- orthorhombic Hf2 N2 S1 (space group Immm, no. 71), -3.6% uniaxial strain parallel to [010]: DFT (LDA) V/N 15.7 Å3/atom
- D022 VNi3, -0.8% uniaxial strain parallel to [001]: BLYP V/N 11.7 Å3/atom; vs experiment: unstrained VNi3 (I4/mmm): volume 11.31 Å³/atom (diffraction)
- La3YS6 (space group P3m1): DFT (r2SCAN) V/N 26.1 Å3/atom
- CaMg3Ge8 (space group R-3m): vdW-DF2 V/N 24.3 Å3/atom
- monoclinic Cd3 Mg1 S4 (space group C2/m, no. 12): DFT (r2SCAN) V/N 19.7 Å3/atom
- tetragonal Mg1 Sm2 Y1 (space group P4mm, no. 99): PET-OMat-S (machine-learned potential) V/N 30.8 Å3/atom
- Mg4ZnO5 (space group I4/m): DFT (r2SCAN) V/N 9.4 Å3/atom
- monoclinic Cd1 Pb3 Te4 (space group C2/m, no. 12): hybrid DFT (HSE06) V/N 32.9 Å3/atom